revTPSS gives a Va_V^{×} center in VTaN2 in P-6m2 (pure-element reservoirs, 36-atom supercell) (remark: doubtful: it includes the strain energy of another functional's geometry) a formation enthalpy of 4.69 eV.
When ZnGeP2 (I-42d) is measured, the volume is 20.05 Å³/atom (diffraction). revPBE gives chalcopyrite-type ZnGeP2 a volume per atom of 21.0 Å³/atom.
PBE+D3 predicts that a freestanding sheet of monoclinic InSe (3-layer stack) has a VBM depth below vacuum of 5.43 eV.
vdW-DF-cx predicts that a (010)-oriented AlGaTlP3 surface in Imm2 (thickness t = 6.0 Å) has a VBM depth below vacuum of 5.24 eV.
DFT-LDA gives Na3Pb2 in C2/m (remark: doubtful) an electronic DOS in a window of about ±0.2 eV centered on the Fermi energy of 0.287 states/eV per atom.
PET-OMat-S (machine-learned potential) predicts that In2NAs in Pmc21 has a formation energy per atom of 0.02 eV/atom.
vdW-DF2 predicts that a freestanding sheet of 2H-WTe2 (2-layer stack) has a computed direct band gap of 1.050 eV.
GGA-PBEsol gives a Vac_O^{×} center (site 6 of 8) in In2Mg3SiO8 in P1 (pure-element reservoirs, 28-atom supercell) (remark: doubtful: it relaxed to a cell whose proportions differ from the given one's by over 8%) a formation enthalpy of 4.88 eV.